Simulation summary

## TiBi2O5 (space group Cmc2_1)
HSE06 results
volume: 16.0 Å³/atom

## Zr2ZnAs (space group P21/m)
r2SCAN results
magnetic moment: 0.00 μB/atom

## Ga2In2CuSb2PTe2 (space group I-4m2), neutral V_Cu defect, in the copper-rich limit
r2SCAN+rVV10 results
formation energy: 0.14 eV

## AlNbO3 (space group R-3)
r2SCAN+rVV10 results
density: 5.52 g/cm³
energy above competing phases: 125 meV/atom
cohesive energy: 6.66 eV/atom

## La2Ga4O9 (space group C2/m), no spin
r2SCAN results
volume: 13.2 Å³/atom

## AlNi6Si (space group P4/mmm)
OFR2 results
magnetic moment: 0.14 μB/atom

## Tc2MoB (space group Cmcm), (010) surface plane
r2SCAN results
surface energy: 2.93 J/m2

## SnMo3Nb3Si (space group R3)
r2SCAN results
formation energy: -0.27 eV/atom

## Co3Sc2Ge5 (space group Cmc2_1)
r2SCAN results
formation energy: -0.42 eV/atom

## NiCd7Cu16O32 (space group I-4)
r2SCAN+U results
calculated band gap: 0.60 eV

## AlGeSe (space group R-3m)
HSE06 results
calculated least direct gap: 1.41 eV

## Ga2CoMn (space group P4/mmm)
r2SCAN results
largest atomic moment: 3.32 μB
magnetisation: 0.59 T
size of the spin polarisation at Fermi level: 14 %
lead of parallel spins over the best other order: 27 meV per magnetic atom
measured: Ga2CoMn (Fm-3m): saturation moment per atom = 0.335 μB (5 K, magnetometry)